Computed values

Crystal & Space group & Case & Functional & Remark & Calculated band gap [eV] & experiment \\
\hline
(0 0 1) pyrite-type GeN$_{2}$ surface & Pa$\bar{3}$ & 4.7 Å thick film & PBEsol & - & 1.04 & - \\
(1 1 0) Zr$_{3}$Fe$_{2}$Cu surface & P4/mmm & 6.6 Å thick film & HSE06 & - & 0.00 & - \\
ordered Mg$_{0.75}$Zn$_{0.25}$HfN$_{2}$ & C2 & - & HSE06 & - & 3.50 & - \\
FeCoPt$_{2}$Ni$_{3}$ & P2/m & - & HSE06 & - & 0.00 & - \\
Ir$_{2}$BiAsS$_{2}$ & P2$_{1}$ & - & evGW0@PBEsol & - & 1.34 & - \\
YbSn$_{3}$ & Pm$\bar{3}$m & - & HSE06 & 4f levels left out & 0.00 & - \\
Sc$_{4}$TiAs$_{5}$ & - & slab cut parallel to the (100) plane, roughly 8 Å in thickness, corresponding to a {310} face of the cubic parent & HSE06 & - & 0.00 & - \\
ZrTaC & P2/m & - & HSE06 & - & 0.00 & - \\
NbFeIrAl & F-43m & (110) surface, 8.6 Å film & HISS & - & 0.00 & - \\
SrGaSiH & P3m1 & - & HSE12 & - & 1.14 & - \\
(0 1 0) Ga$_{2}$Al$_{2}$NP$_{3}$ surface & Cm & 3.7 Å thick film & r2SCAN & - & 2.76 & - \\
TaSiP & P4/nmm & (100) surface, 10.2 Å film & HISS & - & 0.00 & - \\
(0 0 1) WTi$_{3}$O$_{8}$ surface & Immm & 10.0 Å thick film & HSE12s & - & 0.00 & - \\
Pb$_{6}$S$_{2}$SeTe$_{3}$ & C2/m & - & HISS & - & 1.15 & - \\
Ag$_{2}$Al$_{3}$ & R$\bar{3}$m & - & OFR2 & - & 0.00 & - \\
Y$_{2}$PtSi & - & slab cut parallel to the (001) plane, approximately 7 Å thick, indexed in the ordered unit cell, with Lu on the outermost Y sites & HSEsol+SOC & - & 0.00 & - \\
Na$_{4}$Y$_{2}$ScInSe$_{8}$ & C2/m & - & HSE06 & - & 1.38 & - \\
(1 0 0) Mg$_{2}$CuInS$_{4}$ surface & I$\bar{4}$2m & 11.2 Å thick film & HSE06 & - & 2.37 & - \\
(0 0 1) ZrPdSb surface & Pnma & 4.0 Å thick film & HSE06 & - & 0.00 & - \\
(0001) Au$_{2}$Sb surface & P6$_{3}$/mmc & 8.6 Å thick film & HSE06 & - & 0.00 & - \\
PtNiZn3 & C2/c & (001) surface, 8.6 Å film & r2SCAN+rVV10 & - & 0.00 & - \\
BaAuBiSe3 & P21/m & (010) surface, 8.5 Å film & HSE06 & doubtful: the cells may differ in a second way, such as a distortion that only some of them made, so their differences needn't come from the stated change & 1.91 & - \\
Hf$_{2}$TiSnS$_{8}$ & C2/m & 2D form, number of layers: 1 & HISS & - & 1.82 & - \\
Ti4TaN4 & I4/m & (100) surface, 6.6 Å film & HSE06 & - & 0.00 & - \\
(11$\bar{2}$0) Nb$_{4}$SnC$_{2}$S surface & P$\bar{6}$m2 & 4.9 Å thick film & HSE06 & - & 0.00 & - \\
CdCl2-type CoCl$_{2}$ & - & 2D form, number of layers: 1 & PBEsol & doubtful: the gap is so narrow that the bands may be crossed or inverted & 0.05 & CoCl2 (R-3m): band gap 3.9 eV (film, 1 layer, scanning tunnelling spectroscopy at low temperature) \\
(11$\bar{2}$0) KHBr$_{2}$ surface & P6$_{3}$/mmc & 12.8 Å thick film & PBEsol & - & 4.49 & - \\
V4Mo4Cr & I4/mmm & - & HSE06 & - & 0.00 & - \\
(1 0 0) Ni$_{4}$Au$_{3}$ surface & I4/mmm & 4.1 Å thick film & HSE06 & - & 0.00 & - \\
TiW$_{2}$NbO$_{8}$ & Cmm2 & - & LDA & - & 0.00 & - \\
Hf2TiO6 & P42/mnm & (001) surface, 14.0 Å film & HSE06 & - & 4.01 & - \\
(0 0 1) NbNiB$_{2}$ surface & Pnma & 8.1 Å thick film & r2SCAN+rVV10 & - & 0.00 & - \\